C13H12N2O2 (P-1): theory against experiment

Volume. Calculations give 9.115 Å³/atom with rVV10, 9.335 Å³/atom with r2SCAN+D4, 9.211 Å³/atom with r2SCAN+D3(BJ), 9.45 Å³/atom with HSE06+D3, 9.522 Å³/atom with PET-OMat-S+D3(BJ) (machine-learned potential) and 9.09 Å³/atom with r2SCAN+rVV10. Measurements give 10.06 Å³/atom (298 K, diffraction).